Mo3Se2I2 (space group P1) | hybrid DFT (HSE06) | theoretical minimum direct band gap: 1.98 eV
Li3LuF6 (space group Cmc21) | hybrid DFT (HSE06) | theoretical minimum direct band gap: 8.79 eV
rhombohedral CoCa4O5 (space group R-3m, no. 166) | r²SCAN+U | theoretical minimum direct band gap: 3.26 eV
tetragonal CuCsF4 (space group P4/mmm, no. 123) | hybrid DFT (HSE06) | theoretical minimum direct band gap: 3.29 eV | crystal density: 4.67 g/cm³
tetragonal ThAl2BaO6 (space group P4/mmm, no. 123) | DFT (r2SCAN) | theoretical minimum direct band gap: 4.43 eV
monoclinic VCdF4 (space group P21/c, no. 14) | r²SCAN+U | theoretical minimum direct band gap: 0.18 eV
cubic BeMg3S4 (space group P-43m, no. 215) | hybrid DFT (HSE06) | theoretical minimum direct band gap: 4.63 eV | crystal density: 2.14 g/cm³ | energy above the lowest-energy combination of other phases: 72 meV per atom
PbHgF6 (space group R-3) | DFT (PBEsol) | theoretical minimum direct band gap: 1.26 eV
orthorhombic AgK2As (space group Cmcm, no. 63) | HSEsol | theoretical minimum direct band gap: 1.88 eV | crystal density: 3.71 g/cm³ | energy above the lowest-energy combination of other phases: -37 meV per atom
monoclinic V8O9 (space group Cm, no. 8) | r²SCAN+U | theoretical minimum direct band gap: 0.50 eV
orthorhombic CaSiN2 (space group Pna21, no. 33) | hybrid DFT (HSE06) | theoretical minimum direct band gap: 4.89 eV; vs lab value: CaSiN2 (Pbca): optical gap 4.5 eV (at an unstated temperature, by diffuse reflectance)
tetragonal InCd2CuS4 (space group I-42m, no. 121) | hybrid DFT (HSE06) | theoretical minimum direct band gap: 1.50 eV
monoclinic FeGeO3 (space group Cc, no. 9) | r²SCAN+U | theoretical minimum direct band gap: 0.82 eV
CaThN2 (space group I41/amd) | hybrid DFT (HSE06) | theoretical minimum direct band gap: 1.91 eV
orthorhombic ScLaOSe2 (space group Pnma, no. 62) | hybrid DFT (HSE06) | theoretical minimum direct band gap: 1.83 eV
Ba2SrMoO6 (space group Fm-3m) | hybrid DFT (HSE06) | theoretical minimum direct band gap: 3.52 eV
hexagonal Hg2SrF6 (space group P-62m, no. 189) | hybrid DFT (HSE06) | theoretical minimum direct band gap: 3.71 eV
orthorhombic HgK2S2 (space group Pbcm, no. 57) | hybrid DFT (HSE06) | theoretical minimum direct band gap: 3.20 eV
tetragonal RbCsSe (space group P4/nmm, no. 129) | hybrid DFT (HSE06) | theoretical minimum direct band gap: 2.73 eV
Ni2V2O7 (space group C2/m) | r²SCAN+U | theoretical minimum direct band gap: 2.37 eV
CaBe2(BO3)2 (space group R-3) | hybrid DFT (HSE06) | theoretical minimum direct band gap: 7.06 eV
KAlS2 (space group P212121) | hybrid DFT (HSE06) | theoretical minimum direct band gap: 4.53 eV
NaTlPbO2 (space group P21/m) | hybrid DFT (HSE06) | theoretical minimum direct band gap: 2.46 eV
monoclinic LaTlO3 (space group P21/m, no. 11) | hybrid DFT (HSE06) | theoretical minimum direct band gap: 2.82 eV